Calculated properties

Crystal, Space group, Method, Remark, Formation energy [eV/atom], experiment
CdI2-type iron(II) bromide, -, PW91, doubtful: it includes the strain energy of another functional's geometry, -0.63, formation enthalpy -249.8 kJ/mol (298 K)
InTeI, "P2₁/c, #14", PET-OMAD-S (machine-learned potential), doubtful: it includes the strain energy of another functional's geometry, -0.46, -
In₂PAs, "R3m, #160", PET-OMAD-S (machine-learned potential), -, -0.19, -
Sc₅InN₆, "C2/m, #12", GGA-PBE, doubtful: it includes the strain energy of another functional's geometry, -1.51, -
CaLaAlO₄, "I4mm, #107", SevenNet-0 (machine-learned potential), -, -3.22, -
Au₃InSb, "P2/m, #10", GGA-PBEsol, -, -0.07, -
Re₄S₃Se₅, "P3m1, #156", DFT-LDA, doubtful: it includes the strain energy of another functional's geometry, -0.26, -
LaYGa₂O₆, "P4/mmm, #123", GGA-PBEsol, -, -2.67, -
tetragonal rutile vanadium dioxide, -, r²SCAN, doubtful: it includes the strain energy of another functional's geometry, -2.66, "formation enthalpy -713 kJ/mol, or -2.46 eV/atom (tetragonal)"
Sn4SSe3, Pm, r²SCAN+rVV10, -, -0.49, -
BaMnS3, P63/mmc, GGA-PBE, -, -1.19, -
B11 TiCu, -, SevenNet-0 (machine-learned potential), -, -0.17, "formation enthalpy -22.25 kJ/mol, or -0.1153 eV/atom (calorimetry)"
In₈P₇As, "Fmm2, #42", PET-OMat-S (machine-learned potential), -, -0.23, -
Ag₂CuSn, "P6̄m2, #187", DFT-LDA, -, 0.21, -
In5PAs2Sb2, Cm, GGA-PBEsol, -, -0.13, -
V₂WMoS₈, "P3m1, #156", PBE+D3(BJ), -, -0.99, -